Ni6GeSiB (space group P-6) by DFT (r2SCAN) → volume 10.3 A^3/atom
Ag (space group Cmcm) by DFT (r2SCAN) → volume 17.5 A^3/atom [observed: Ag (Fm-3m): volume = 17.05 Å³/atom (293 K, diffraction)]
orthorhombic GdLuO₃ (gadolinium lutetium oxide) (space group Ibca, no. 73) by DFT (r2SCAN) → volume 14.8 A^3/atom
trigonal MgCd₂P₂ (magnesium cadmium phosphide) (space group P3̄m1, no. 164) by DFT (r2SCAN) → volume 20.6 A^3/atom
monoclinic AgIr₃O₈ (silver iridium oxide) (space group P2, no. 3) by DFT (r2SCAN) → volume 11.0 A^3/atom
Ga2GeSe (space group I-42d) by r2SCAN+rVV10 → volume 23.4 A^3/atom
tetragonal NaAuGa₂Te₄ (sodium gold gallium telluride) (space group I4̄, no. 82) by r2SCAN+rVV10 → volume 31.4 A^3/atom
tetragonal Zn₄MoO₅ (zinc molybdenum oxide) (space group P4₂/mmc, no. 131) by r2SCAN+U → volume 12.3 A^3/atom
Tl6Ti2O6S (space group Pmmn) by r2SCAN+rVV10 → volume 21.9 A^3/atom
MgMo6S8 (space group R-3) by DFT (r2SCAN) → volume 18.2 A^3/atom
CaThF6 (space group P321) by r2SCAN+U → volume 13.0 A^3/atom
orthorhombic LaLuSc₂O₆ (lanthanum lutetium scandium oxide) (space group Pmc2₁, no. 26) by DFT (r2SCAN) → volume 12.6 A^3/atom
rock-salt scandium(III) nitride by DFT (r2SCAN) → volume 11.4 A^3/atom [observed: volume = 10.94 Å³/atom (diffraction)]
monoclinic Ba₂Sr₂AsPH₂ (space group P2₁, no. 4) by r2SCAN+rVV10 → volume 26.7 A^3/atom
orthorhombic CsRb₄Li₄Mg₆H₇F₁₄ (space group Cmmm, no. 65) by r2SCAN+rVV10 → volume 12.1 A^3/atom
orthorhombic Y₅Bi₂O₆F₉ (space group Aem2, no. 39) by DFT (r2SCAN) → volume 13.6 A^3/atom
cubic Si₂₈BC₃₁P₄ (space group P4̄3m, no. 215) by DFT (r2SCAN) → volume 10.3 A^3/atom
orthorhombic Ca₂PO₃N (space group Pnma, no. 62) by DFT (r2SCAN) → volume 12.3 A^3/atom
tetragonal HfZrN₂ (hafnium zirconium nitride) (space group P4/mmm, no. 123) by DFT (r2SCAN) → volume 11.8 A^3/atom
Ba3TeO6 (space group I4/m) by DFT (r2SCAN) → volume 16.8 A^3/atom
tetragonal AgMg₂AlS₄ (silver magnesium aluminum sulfide) (space group I4̄2m, no. 121) by DFT (r2SCAN) → volume 21.9 A^3/atom
Zn3BeSi4N8 (space group P21) by hybrid DFT (HSE06) → volume 9.8 A^3/atom
Tl2O (space group P63mc) by rev-vdW-DF2 → volume 23.5 A^3/atom [observed: Tl2O (R-3m): volume = 22.51 Å³/atom (diffraction)]
Li2Ni9Si3O16 (space group Cm) by DFT (r2SCAN) → volume 9.0 A^3/atom